Within PBEsol, Zr12In3Ga (P4/mmm) is found to have a density of states within about 0.4 eV of the Fermi level of 0.918 states/eV per atom.
Within HSE06, the (110) facet of L21 TiPd2Al (6.6 Å film) is found to have a calculated band gap of 0.00 eV.
ordered La2Te0.75S2.25 (C2) was studied in PET-OMat-S+D3(BJ) (machine-learned potential), where its shear modulus (Hill average) equals 16.71 GPa, its Young's modulus (Hill average) equals 43.70 GPa, its highest zone-centre vibration of the computed cell equals 297.4 cm⁻¹, its energy of mixing from La2Te3 and La2S3 in the Fddd structure equals 1.023 meV/atom, its Poisson's ratio (Hill average) equals 0.308 and its longitudinal speed of sound in a polycrystal equals 3.615 km/s.
Within MACE-MPA-0 (machine-learned potential), LaScAs2Te2 (Pmn2_1) is found to have a transverse speed of sound in a polycrystal of 2.179 km/s and an elastic Debye temperature of 244.2 K.
olivine magnesium orthogermanate was studied in r²SCAN, where its volume equals 10.8 Å³/atom. Measurements on Mg2GeO4 (Fd-3m) find a volume of 10.01 Å³/atom (diffraction).
KH2N (P21212) was studied in HSE06, where its calculated smallest direct gap equals 3.769 eV.
Within PBEsol+DMFT, a neutral vanadium vacancy (site 4 of 4) in MoV4SSe9 (R3m) (45-atom cell) is found to have a largest lasting moment of a d shell in the paramagnet of 0.653 μB and a largest instantaneous moment of a d shell of 1.911 μB.
Within PET-OMat-S (machine-learned potential), Y3SnTe2 (Immm) is found to have an energy of formation of -1.21 eV/atom.
Within r²SCAN, Cd substituting for Ag in Ag3Sn (Pm-3m) (1 in 24) is found to have a lattice constant a of 4.239 Å, a mean distance from the doped site to its 12 nearest neighbours of 3.024 Å and a change in volume per atom of 0.904 %.
Within r²SCAN, a neutral S vacancy (site 7 of 8) in a sheet of SnTiNb2S8 (36-atom cell) is found to have a height between the outermost atoms of 3.253 Å, a mean outward shift of the defect site's first shell of neighbours of 0.531 Å and a largest shift of a host atom of 0.618 Å.
Within HISS, the (010) facet of CuCdAlS3 (Cm) (3.8 Å film) is found to have an electron affinity of 3.10 eV.
A sheet of ZnTeMoO6 (P21212) (1 layer) was studied in rVV10, where its electron affinity equals 5.07 eV.
The (001) surface of TlI3 (Pnma) (19.1 Å film) was studied in HSE06, where its electron affinity equals 4.12 eV.
Within GAM, a neutral V-on-Sr antisite in SrAlVO5 (C2/c) (32-atom cell) (remark: doubtful) is found to have a calculated widest gap near the Fermi level of 1.665 eV.
Within r2SCAN+D3(BJ)-ATM, the (010) facet of wolframite-type magnesium molybdate (P2/c) (5.7 Å film) is found to have a calculated smallest direct gap of 3.541 eV. In the lab, bulk MgMoO4 (C2/m) shows a band gap of 4.97 eV (single crystal, optical absorption edge).
A sheet of Hf3TiS4Se4 (Pm) (1 layer) was studied in rVV10, where its cleavage energy equals 0.38 J/m2.
Ta substituting for Y in Y2RuNi (P4/mmm) (1 in 16) was studied in HSE06, where its density of states within about 0.4 eV of the Fermi level equals 0.392 states/eV per atom.
Within PET-OMat-S (machine-learned potential), Ti6RuFe (I4/mmm) is found to have a bulk modulus of 133 GPa.
Within r²SCAN, Ba4Ir2CuAu (Pm) is found to have a volume of 37.2 Å³/atom.
Within HSE06, Li2MgNi3H9 (P-3m1) (remark: doubtful: it includes the strain energy of another functional's geometry) is found to have an energy of mixing from LiNiH3 and MgNiH3 in the Pm-3m structure of -20.18 meV/atom.
Within HISS, the (110) surface of AuO (P21/c) (7.8 Å film) is found to have a calculated smallest direct gap of 1.169 eV.
Within MACE-MPA-0 (machine-learned potential), In substituting for Si (next to 1 Ge, 4 Si and 5 W) in W3GeSi5 (Fmm2) (1 in 15) is found to have a substitution energy of 2.60 eV.
A neutral interstitial H atom in HfZrTi2N4 (R-3m) (32-atom cell, from the pure elements) was studied in r²SCAN, where its defect formation energy equals 1.79 eV.
Within r²SCAN, a neutral Ag vacancy in SrMg3Ag2 (P6/mmm) (36-atom cell) is found to have a density of states within about 0.4 eV of the Fermi level of 0.505 states/eV per atom.
Within N12, a neutral Mn vacancy (next to 4 Mn and 8 Pd) in Mn3Pd4Zn (I4/mmm) (32-atom cell) is found to have a density of states within about 0.4 eV of the Fermi level of 0.453 states/eV per atom, a spin polarisation near the Fermi level of -1.47 %, a net spin moment of the cell of 4.582 μB and a largest spin moment on one atom of 3.838 μB.
Within LDA, a neutral S-on-P antisite in TlPS3 (Immm) (40-atom cell) is found to have a calculated widest gap near the Fermi level of 1.058 eV and a calculated gap between filled and empty levels of 0.177 eV.
Ru substituting for Mn in a sheet of Mn2NiO8 (1 in 6) was studied in PBEsol, where its net spin moment of the cell equals 5 μB and its largest spin moment on one atom equals 1.117 μB.
Within HSE06, Cu substituting for Pd in Rb2PdCl4F2 (C2/m) (1 in 4) is found to have a calculated widest gap near the Fermi level of 0.960 eV, a calculated gap between filled and empty levels of 0.620 eV, a net spin moment of the cell of 1 μB and a largest spin moment on one atom of 0.666 μB.
The (001) facet of MgZnSi2O6 (C2/c) (5.0 Å film) was studied in PBEsol, where its electron affinity equals 3.09 eV.
Within OFR2, strontium telluride (P6_3/mmc) is found to have a calculated smallest direct gap of 2.233 eV. Experimentally, SrTe (Fm-3m) has a smallest direct gap of 3.6 eV (optical spectroscopy).
Ge7C (P-43m) was studied in r²SCAN, where its density equals 5.462 g/cm³, its mean distance to the nearest neighbour equals 2.232 Å, its lattice constant a equals 5.409 Å, its mean distance from C to its 4 nearest neighbours equals 2.116 Å and its mean distance from Ge to its 4 nearest neighbours equals 2.382 Å.
Within LDA, TiIrRh2 (P4/mmm) is found to have a density of states within about 0.4 eV of the Fermi level of 0.859 states/eV per atom.